First-principles data

[DFT (r2SCAN)] platinum aluminum gallium germanide Pt2AlGaGe2 in P-4m2, #115: volume = 17.5 Å³ per atom
[DFT (PBEsol)] NbTiN in P31m: calculated band gap Eg = 0.00 eV
[PBE0] silver zinc aluminum sulfide AgZn2AlS4 in I-42m, #121: calculated band gap Eg = 3.76 eV
[DFT (PBEsol)] TaNO in C2/m, +1.2% biaxial strain in the (100) plane: volume = 13.5 Å³ per atom; vs measured: unstrained TaNO (C2/m): volume 13.51 Å³/atom (diffraction)
[DD-r²SCANH] AlBN2 in R3m, #160, +1.5% shear strain between [1-100] and [0001]: calculated band gap Eg = 4.91 eV
[mTASK] Mo2Se5Ta2Te3 in P3m1, #156: calculated band gap Eg = 0.00 eV
[PET-OMAD-S (machine-learned potential)] BaCaCd2Ag2 intermetallic in P-3m1, #164: lowest Γ-point phonon frequency excluding acoustic modes (imaginary reported as negative) = 55.01 cm-1
[DFT (PBEsol)] In3GaAsSb3 in Pm: lowest Γ-point phonon frequency excluding acoustic modes (imaginary reported as negative) = 27.65 cm-1
[DFT (r2SCAN)] CsFH2Mg in P4/mmm, #123: hole eff. mass (directional harmonic avg.) = 0.659 m_0
[TM] CaZn2Ga3 intermetallic in P6/mmm, #191: calculated band gap Eg = 0.00 eV
[optB86b-vdW] Ca3AgSn2 in P4/mmm: average DOS within approximately ±0.2 eV of the Fermi level = 0.482 states/eV per atom
[PET-OMat-S (machine-learned potential)] Be3Mg2STe4 in R3m, #160: Voigt–Reuss–Hill shear modulus = 13.16 GPa, VRH Young's modulus = 36.01 GPa, elastic constant C11 = 56.41 GPa, elastic constant C12 = 43.48 GPa, elastic constant C13 = 26.35 GPa, elastic constant C33 = 109.7 GPa
[MACE-MPA-0 (machine-learned potential)] MgCdZnSe3 in P1: enthalpy of formation = -0.86 eV per atom
[BEEF-vdW] RuRhGa2 in P4/mmm, on the lattice of RuRhAl2: average DOS within approximately ±0.2 eV of the Fermi level = 0.357 states/eV per atom, mean magnitude of the group velocity on the Fermi surface = 6.038 10⁵ m/s
[DFT (LDA)] HgF (mercurous fluoride) in I4/mmm, #139: calculated band gap Eg = 1.29 eV
[AM05] AuBaP3Si2 in P21/m, #11: hole eff. mass (directional harmonic avg.) = 0.445 m_0
[LDA (VWN)] Au3Bi2CsKNa in R3m, #160 (remark: doubtful: it includes the strain energy of another functional's geometry): excess enthalpy over a mechanical mixture of R-3m CsNa2Au3Bi2 and R-3m CsK2Au3Bi2 = 8.143 meV atom⁻¹
[TASK] scandium indium sulfide ScInS2 in R3m, #160: average electron effective mass = 0.38 m_0
[hybrid DFT (HSE06)] fluorite ceria, +1% biaxial strain in the (111) plane: volume = 13.2 Å³ per atom; vs measured: unstrained CeO2 (Fm-3m): volume 13.19 Å³/atom (295 K, diffraction)
[AM05] lanthanum gallium selenide LaGaSe2 in Pmn21, #31: average electron effective mass = 0.53 m_0
[DFT (PBEsol)] PbGaAlO4 in P4/nbm: enthalpy of formation = -1.88 eV per atom
[DFT (LDA)] BaSr2CaSe2S2 in P2/m (remark: doubtful: it includes the strain energy of another functional's geometry): excess enthalpy over a mechanical mixture of P2/m BaSr2CaSe4 and P2/m BaSr2CaS4 = 23.85 meV atom⁻¹
[DFT (PBEsol)] AlCu2S3SeTl in P1, #1: Voigt–Reuss–Hill shear modulus = 26.50 GPa, VRH Young's modulus = 70.95 GPa, highest Γ-point phonon frequency of the simulation cell = 406.1 cm-1, excess enthalpy over a mechanical mixture of I-4 Cu2TlAlSe4 and I-4 Cu2TlAlS4 = 2.230 meV atom⁻¹, VRH Poisson's ratio = 0.339, polycrystalline longitudinal sound velocity = 4.493 km s⁻¹
[r²SCAN+rVV10] Mo4STe7 in P3m1, -1% uniaxial strain along [0001] (remark: without LO-TO splitting): maximum zone-center phonon frequency (no LO-TO splitting) = 375 cm-1
[DFT (PBEsol)] sodium tin phosphide NaSnP in R3m, #160: volume = 25.5 Å³ per atom
[DFT (r2SCAN)] Mg4S2Te3Zn in R3m, #160: average electron effective mass = 0.21 m_0
[MACE-MPA-0 (machine-learned potential)] Sr2SiO4 in P21/m: K0 = 58 GPa
[DFT (PBEsol)] S3SeSnZn2 in Cm, #8: hole eff. mass (directional harmonic avg.) = 0.350 m_0, Voigt–Reuss–Hill shear modulus = 23.11 GPa, VRH Young's modulus = 57.79 GPa, highest Γ-point phonon frequency of the simulation cell = 334.3 cm-1, excess enthalpy over a mechanical mixture of I-42m Zn2SnSe4 and I-42m Zn2SnS4 = 2.384 meV atom⁻¹, VRH Poisson's ratio = 0.250
[DFT (PBEsol)] CdMnCr4Se8 in F-43m: enthalpy of formation = -0.46 eV per atom
[r²SCAN+rVV10] FrRb3SeTe in I212121, #24: volume = 48.9 Å³ per atom
[DFT (r2SCAN)] stannite-type copper manganese tin sulfide, +1% biaxial strain in the (110) plane: lowest Γ-point phonon frequency excluding acoustic modes (imaginary reported as negative) = 72.14 cm-1
[GAM] α-ThSi2-type lanthanum disilicide in I41/amd, #141 (remark: doubtful: it relaxed to a cell whose proportions differ from the given one's by over 8%): lowest Γ-point phonon frequency excluding acoustic modes (imaginary reported as negative) = 117.6 cm-1